First-principles data

According to r²SCAN, CdAlSbSe [R3m] has a maximum phonon frequency at Γ (simulation cell) of 340.7 1/cm.
At the r²SCAN level, ordered AlSi$_{0.5}$Ge$_{0.5}$Te$_3$ [Cm] (remark: doubtful: it includes the strain energy of another functional's geometry) shows a formation energy from the elements of -0.31 eV atom⁻¹.
At the PBE0 level, zinc-blende CdSe [F-43m] (+3% uniaxial strain along [110], other dimensions held) shows a theoretical E$_g$ of 2.01 eV. Experimentally, unstrained CdSe (zincblende, F-43m) has a band gap of 1.7 eV (300 K).
At the vdW-DF2 level, Ca$_2$In$_2$S$_5$ [P$\bar{3}$m1] shows an incompressibility of 34 GPa.
At the r2SCAN+D3(BJ)-ATM level, AlP [P4$_2$/mnm] (-3% biaxial strain in the (100) plane) shows a lowest zone-center optical phonon frequency (negative if imaginary) of 61.67 1/cm, a relative permittivity ε$_r$ (electronic contribution, averaged over directions) of 7.276 and an orientationally averaged refractive index in the long-wavelength limit of 2.697. In experiments on unstrained AlP (F-43m), the electronic permittivity is 7.54. In experiments on unstrained AlP (zincblende, F-43m), the refractive index is 3 (at 500 nm).
According to PBEsol, ScInCaSe$_3$ [Cmcm] (remark: without LO-TO splitting) has a maximum zone-center phonon frequency (no LO-TO splitting) of 284 1/cm.
At the r²SCAN level, PbCaO$_2$ [Pnma] (at 8 GPa) shows a volume of 15.5 Å³/atom.
According to PBEsol, Ca$_2$BiSb$_2$ [Immm] (-2.4% biaxial strain in the (100) plane) has a theoretical E$_g$ of 0.00 eV.